Computed values

We ran r2SCAN meta-GGA on FeScPH (P4/nmm) and found that its zz component of the P electric-field-gradient tensor in its principal axis system is 0.83 ×10²¹ V/m², its (Vxx − Vyy)/Vzz at the P site is 0.00, its zz component of the H electric-field-gradient tensor in its principal axis system is -0.05 ×10²¹ V/m², its (Vxx − Vyy)/Vzz at the H site is 0.00, its abs(CQ) for H is 0.0037 MHz and its highest-frequency H NQR line is 0.0028 MHz.
We ran r2SCAN meta-GGA on ScHf5P6 (C2/m) and found that its zz component of the Sc electric-field-gradient tensor in its principal axis system is -0.14 ×10²¹ V/m², its (Vxx − Vyy)/Vzz at the Sc site is 0.14, its abs(CQ) for Sc is 0.752 MHz and its highest-frequency Sc NQR line is 0.161 MHz.
We ran r2SCAN+rVV10 on PuTl2BrCl4 (R-3m) and found that its zz component of the Tl electric-field-gradient tensor in its principal axis system is 5.12 ×10²¹ V/m², its (Vxx − Vyy)/Vzz at the Tl site is 0.00, its zz component of the Br electric-field-gradient tensor in its principal axis system is -3.56 ×10²¹ V/m², its (Vxx − Vyy)/Vzz at the Br site is 0.00, its abs(CQ) for Br is 26.6 MHz and its highest-frequency Br NQR line is 13.3 MHz.
When Ga2MgSr4 (R-3m) is calculated with r2SCAN meta-GGA, the zz component of the Mg electric-field-gradient tensor in its principal axis system is -0.12 ×10²¹ V/m², the (Vxx − Vyy)/Vzz at the Mg site is 0.00, the abs(CQ) for Mg is 0.600 MHz, the highest-frequency Mg NQR line is 0.180 MHz, the zz component of the Ga electric-field-gradient tensor in its principal axis system is -0.79 ×10²¹ V/m² and the (Vxx − Vyy)/Vzz at the Ga site is 0.00.
When Sn4Y3Ba2 (P21/c) is calculated with r2SCAN meta-GGA, the zz component of the Ba electric-field-gradient tensor in its principal axis system is 7.07 ×10²¹ V/m², the (Vxx − Vyy)/Vzz at the Ba site is 0.36, the abs(CQ) for Ba is 40.3 MHz and the highest-frequency Ba NQR line is 20.6 MHz.
We ran r2SCAN+U on CeLiFr2Br6 (Fm-3m) and found that its zz component of the Fr electric-field-gradient tensor in its principal axis system is 0.00 ×10²¹ V/m², its zz component of the Li electric-field-gradient tensor in its principal axis system is 0.00 ×10²¹ V/m², its zz component of the Ce electric-field-gradient tensor in its principal axis system is 0.00 ×10²¹ V/m², its zz component of the Br electric-field-gradient tensor in its principal axis system is 7.78 ×10²¹ V/m², its (Vxx − Vyy)/Vzz at the Br site is 0.00 and its abs(CQ) for Br is 58.1 MHz.
We ran r2SCAN meta-GGA on InZn3Sr2 (Fmmm) and found that its zz component of the In electric-field-gradient tensor in its principal axis system is 9.03 ×10²¹ V/m², its (Vxx − Vyy)/Vzz at the In site is 0.13, its abs(CQ) for In is 169 MHz and its highest-frequency In NQR line is 28.1 MHz.
When Sn2GaRbF8 (P-1) is calculated with r2SCAN+rVV10, the zz component of the Rb electric-field-gradient tensor in its principal axis system is 7.20 ×10²¹ V/m², the (Vxx − Vyy)/Vzz at the Rb site is 0.37, the abs(CQ) for Rb is 23.2 MHz, the highest-frequency Rb NQR line is 11.9 MHz, the zz component of the Ga electric-field-gradient tensor in its principal axis system is 2.52 ×10²¹ V/m² and the (Vxx − Vyy)/Vzz at the Ga site is 0.78.
When Ba2Pt4AgGe3 (P-4m2) is calculated with r2SCAN meta-GGA, the zz component of the Ba electric-field-gradient tensor in its principal axis system is -2.73 ×10²¹ V/m², the (Vxx − Vyy)/Vzz at the Ba site is 0.36, the abs(CQ) for Ba is 15.6 MHz, the highest-frequency Ba NQR line is 7.96 MHz, the zz component of the Ag electric-field-gradient tensor in its principal axis system is 4.36 ×10²¹ V/m² and the (Vxx − Vyy)/Vzz at the Ag site is 0.00.
When Ir12Hf3Sc (P4/mmm) is calculated with r2SCAN meta-GGA, the zz component of the Sc electric-field-gradient tensor in its principal axis system is 0.23 ×10²¹ V/m², the (Vxx − Vyy)/Vzz at the Sc site is 0.00, the abs(CQ) for Sc is 1.24 MHz and the highest-frequency Sc NQR line is 0.265 MHz.
We ran r2SCAN+rVV10 on BaYTe2 (R-3m) and found that its zz component of the Ba electric-field-gradient tensor in its principal axis system is -2.87 ×10²¹ V/m², its (Vxx − Vyy)/Vzz at the Ba site is 0.00, its abs(CQ) for Ba is 16.4 MHz, its highest-frequency Ba NQR line is 8.20 MHz, its zz component of the Y electric-field-gradient tensor in its principal axis system is 0.06 ×10²¹ V/m² and its (Vxx − Vyy)/Vzz at the Y site is 0.00.
We ran r2SCAN meta-GGA on Al2AgCu5 (Pbam) and found that its zz component of the Ag electric-field-gradient tensor in its principal axis system is -3.78 ×10²¹ V/m², its (Vxx − Vyy)/Vzz at the Ag site is 0.22, its zz component of the Al electric-field-gradient tensor in its principal axis system is -0.09 ×10²¹ V/m², its (Vxx − Vyy)/Vzz at the Al site is 0.55, its abs(CQ) for Al is 0.325 MHz and its highest-frequency Al NQR line is 0.093 MHz.
When VRa3O5 (I4/mcm) is calculated with r2SCAN+U, the zz component of the V electric-field-gradient tensor in its principal axis system is 6.79 ×10²¹ V/m², the (Vxx − Vyy)/Vzz at the V site is 0.00, the abs(CQ) for V is 8.54 MHz and the highest-frequency V NQR line is 1.83 MHz.
When Ir2Ca2Si2B (C2/m) is calculated with r2SCAN meta-GGA, the zz component of the Ca electric-field-gradient tensor in its principal axis system is -0.77 ×10²¹ V/m², the (Vxx − Vyy)/Vzz at the Ca site is 0.57, the abs(CQ) for Ca is 0.761 MHz, the highest-frequency Ca NQR line is 0.158 MHz, the zz component of the Si electric-field-gradient tensor in its principal axis system is 3.31 ×10²¹ V/m² and the (Vxx − Vyy)/Vzz at the Si site is 0.73.
We ran r2SCAN meta-GGA on Ir4NiY5 (P4/mmm) and found that its zz component of the Ni electric-field-gradient tensor in its principal axis system is -0.97 ×10²¹ V/m², its (Vxx − Vyy)/Vzz at the Ni site is 0.00, its abs(CQ) for Ni is 3.80 MHz and its highest-frequency Ni NQR line is 1.90 MHz.
We ran r2SCAN+rVV10 on C10H17NO3 (P21) and found that its zz component of the N electric-field-gradient tensor in its principal axis system is -10.0 ×10²¹ V/m², its (Vxx − Vyy)/Vzz at the N site is 0.05, its abs(CQ) for N is 4.94 MHz and its highest-frequency N NQR line is 3.77 MHz.
When MoCsP2O7 (P21/c) is calculated with r2SCAN+U, the zz component of the Cs electric-field-gradient tensor in its principal axis system is -8.49 ×10²¹ V/m², the (Vxx − Vyy)/Vzz at the Cs site is 0.68, the abs(CQ) for Cs is 0.704 MHz, the highest-frequency Cs NQR line is 0.144 MHz, the zz component of the Mo electric-field-gradient tensor in its principal axis system is -1.07 ×10²¹ V/m² and the (Vxx − Vyy)/Vzz at the Mo site is 0.36.
As measured, BaCrO4 (Pnma) has a field gradient asymmetry of 0.16 (for Cr, at room temperature, by nuclear magnetic resonance, on a powder). We ran r2SCAN meta-GGA on BaCrO4 (Cmcm) and found that its zz component of the Ba electric-field-gradient tensor in its principal axis system is 3.14 ×10²¹ V/m², its (Vxx − Vyy)/Vzz at the Ba site is 0.63, its abs(CQ) for Ba is 17.9 MHz, its highest-frequency Ba NQR line is 9.54 MHz, its zz component of the Cr electric-field-gradient tensor in its principal axis system is -1.27 ×10²¹ V/m² and its (Vxx − Vyy)/Vzz at the Cr site is 0.02.
We ran r2SCAN+rVV10 on Ba7BiSe5 (Cmcm) and found that its zz component of the Bi electric-field-gradient tensor in its principal axis system is -31.2 ×10²¹ V/m², its (Vxx − Vyy)/Vzz at the Bi site is 0.51, its abs(CQ) for Bi is 318 MHz and its highest-frequency Bi NQR line is 51.9 MHz.
When RePuB4 (Pbam) is calculated with r2SCAN meta-GGA, the zz component of the Re electric-field-gradient tensor in its principal axis system is -4.88 ×10²¹ V/m², the (Vxx − Vyy)/Vzz at the Re site is 0.21, the abs(CQ) for Re is 229 MHz and the highest-frequency Re NQR line is 68.1 MHz.
We ran r2SCAN meta-GGA on AlV3O9 (C2/c) and found that its zz component of the Al electric-field-gradient tensor in its principal axis system is 0.64 ×10²¹ V/m², its (Vxx − Vyy)/Vzz at the Al site is 0.74, its abs(CQ) for Al is 2.26 MHz and its highest-frequency Al NQR line is 0.625 MHz.
We ran r2SCAN meta-GGA on BaRhF5 (C2/c) and found that its zz component of the Ba electric-field-gradient tensor in its principal axis system is 5.46 ×10²¹ V/m², its (Vxx − Vyy)/Vzz at the Ba site is 0.69, its abs(CQ) for Ba is 31.1 MHz, its highest-frequency Ba NQR line is 16.8 MHz, its zz component of the Rh electric-field-gradient tensor in its principal axis system is 12.3 ×10²¹ V/m² and its (Vxx − Vyy)/Vzz at the Rh site is 0.90.
We ran r2SCAN meta-GGA on Ga3Pd4Mg (R3) and found that its zz component of the Mg electric-field-gradient tensor in its principal axis system is -1.11 ×10²¹ V/m², its (Vxx − Vyy)/Vzz at the Mg site is 0.00, its abs(CQ) for Mg is 5.33 MHz, its highest-frequency Mg NQR line is 1.60 MHz, its zz component of the Ga electric-field-gradient tensor in its principal axis system is -5.61 ×10²¹ V/m² and its (Vxx − Vyy)/Vzz at the Ga site is 0.39.
We ran r2SCAN+rVV10 on Ag2KCs2Br7 (I4/mmm) and found that its zz component of the Cs electric-field-gradient tensor in its principal axis system is -0.41 ×10²¹ V/m², its (Vxx − Vyy)/Vzz at the Cs site is 0.00, its abs(CQ) for Cs is 0.034 MHz, its highest-frequency Cs NQR line is 0.007 MHz and its zz component of the K electric-field-gradient tensor in its principal axis system is -0.03 ×10²¹ V/m².